Simulation summary

rVV10 gives α′-Ag<sub>3</sub>In an avg. Fermi velocity v<sub>F</sub> of 11.69 10⁵ m/s.
PBE0@PBE gives orthorhombic AgAuS in Cmcm ((001) biaxial strain, ε = +0.75%) a theoretical smallest valence-to-conduction band gap at the same k-point of 1.908 eV.
HSE06@PBE gives tetragonal InAlO<sub>3</sub> in I4/mcm (constrained to the YAlO<sub>3</sub> lattice) a theoretical smallest valence-to-conduction band gap at the same k-point of 1.682 eV.
PBEsol gives monoclinic Mg<sub>6</sub>As<sub>2</sub>BiSb in C2 (remark: doubtful: it includes the strain energy of another functional's geometry) a total-energy difference E − E(ordered Fmm2) of -16.42 meV per atom.
PET-OMat-S (machine-learned potential) gives orthorhombic InGaPAs in Pmm2 a bulk modulus of 59 GPa.
HSE06@PBE gives GeSi3C4 in P3m1 a theoretical smallest valence-to-conduction band gap at the same k-point of 4.348 eV.
PBE gives tetragonal LiCr<sub>2</sub>InF<sub>8</sub> in I422 (+2.4% equibiaxial strain in (001), other strain components zero) a mean distance to the closest neighbouring atom of 2.048 Å, a smallest first-neighbour distance of indium of 2.258 Å and a distance from In to its farthest first-shell neighbor of 2.258 Å.
PBE gives AlB2N3 in Cmc21 (-0.8% biaxial strain in the (010) plane) a strain-induced change in total energy of 1.724 meV per atom and a mean in-plane stress (negative in compression) of -4.471 GPa.
rev-vdW-DF2 gives CdZnS2 in P3m1 (on the lattice of CdZnSe2) (remark: without LO-TO splitting) a highest-frequency Γ mode without LO–TO splitting of 253 cm-1.
SevenNet-0 (machine-learned potential) predicts that triclinic La<sub>3</sub>Y<sub>3</sub>TaNbO<sub>14</sub> in P1 ((001) biaxial strain, ε = -0.8%) has a strain-induced change in total energy of 1.158 meV per atom and a mean in-plane stress (negative in compression) of -1.600 GPa.
MACE-MPA-0 (machine-learned potential) gives cubic Be<sub>2</sub>NiCo in Fm-3m an average volume per atom of 9 Å^3/atom.
optB88-vdW predicts that Ti<sub>3</sub>AlC<sub>2</sub> MAX phase (remark: doubtful: it includes the strain energy of another functional's geometry) has an enthalpy of formation of -0.9 eV/atom.
rVV10 gives trigonal Se in P3121 a theoretical energy band gap of 0.6 eV. When it is measured, the band gap is 1.8 eV (hexagonal selenium, quoted experimental value).
PBEsol gives a sheet of MoSTe (+2% uniaxial strain along the shortest lattice vector, other dimensions fixed) a theoretical smallest valence-to-conduction band gap at the same k-point of 1.398 eV.
r2SCAN+rVV10 gives trigonal In<sub>2</sub>S<sub>2</sub>Se in P-3m1 a DOS within ~0.2 eV of E<sub>F</sub> of 0.183 states/eV per atom.
PET-OMAD-S (machine-learned potential) predicts that rhombohedral ordered Sn<sub>0.125</sub>Ge<sub>0.75</sub>Si<sub>0.125</sub> in R3m has an average volume per atom of 24 Å^3/atom.
PBEsol predicts that NbTiN in Pmn21 (on the lattice of HfTiN) has a DOS within ~0.2 eV of E<sub>F</sub> of 0.587 states/eV per atom.
PBE gives monoclinic Ti<sub>3</sub>NbO<sub>8</sub> in P2/m ((100) biaxial strain, ε = -3%) a strain-induced change in total energy of 17.09 meV per atom and a mean in-plane stress (negative in compression) of -8.600 GPa.
LDA gives tetragonal Rb<sub>3</sub>ZnCl<sub>5</sub> in I4/mcm a m<sub>e</sub>* of 0.39 m_e.
TPSS gives trigonal SnSi<sub>5</sub> in P3m1 ((0001) biaxial strain, ε = +2.4%) an average volume per atom of 23 Å^3/atom.
PBEsol gives trigonal Cu<sub>5</sub>FeSe<sub>6</sub> in P3m1 ((0001) biaxial strain, ε = -3%) (remark: doubtful) a strain-induced change in total energy of 9.647 meV per atom.
r2SCAN predicts that tetragonal LiBSiS<sub>4</sub> in I-4 has an average volume per atom of 18 Å^3/atom.
r2SCAN predicts that monoclinic Fe<sub>2</sub>Co<sub>3</sub>PtNi<sub>6</sub> in Pm ((010) biaxial strain, ε = +2%) has a DOS within ~0.4 eV of E<sub>F</sub> of 0.840 states/eV per atom, a spin polarisation near the Fermi level of -64.52 % and a maximum site-projected spin moment of 3.054 μB.
LDA predicts that a sheet of GaSe has a min. optical phonon freq. at Γ (imag. as negative) of 57.58 cm-1.
PBEsol gives cubic NaLaHfTiO<sub>6</sub> in F-43m a theoretical energy band gap of 2.4 eV.
PBE predicts that rhombohedral KRbCu<sub>2</sub>O<sub>3</sub> in R-3m has a C<sub>33</sub> of 21.11 GPa and a C<sub>44</sub> of 1.62 GPa.
PBEsol predicts that Pt2Si in P63/mmc (at 12 GPa) has a DOS within ~0.2 eV of E<sub>F</sub> of 0.422 states/eV per atom.
PBE+D3(BJ) predicts that hexagonal WHfSe<sub>2</sub>Te<sub>2</sub> in P-6m2 (uniaxially strained by +2% along [11-20], zero transverse strain) has a DOS within ~0.2 eV of E<sub>F</sub> of 0.614 states/eV per atom, a strain-induced change in total energy of 1.451 meV per atom and a uniaxial stress (tension positive) of 0.916 GPa.
PBEsol predicts that monoclinic ordered Ta<sub>0.5</sub>Nb<sub>0.5</sub>Mo in C2/m has a lattice parameter a of 5.574 Å, a b lattice parameter of 8.914 Å, a c lattice constant of 2.800 Å, a theoretical density of 11.84 g/cm³, a mean distance to the closest neighbouring atom of 2.743 Å and a cell angle beta (conventional cell) of 110.1 deg.
HSE06 predicts that ScGa2AlO6 in R3 (on the lattice of ScIn2AlO6) has a theoretical energy band gap of 3.8 eV.
r2SCAN gives face-centered cubic Ir an average volume per atom of 14 Å^3/atom. As measured, it has a volume of 14.15 Å³/atom (diffraction).
LAK predicts that Sr2ZrTiO6 in P4/mbm (remark: doubtful: it includes the strain energy of another functional's geometry) has a total-energy difference E − E(ordered I4/m) of 2.933 meV per atom.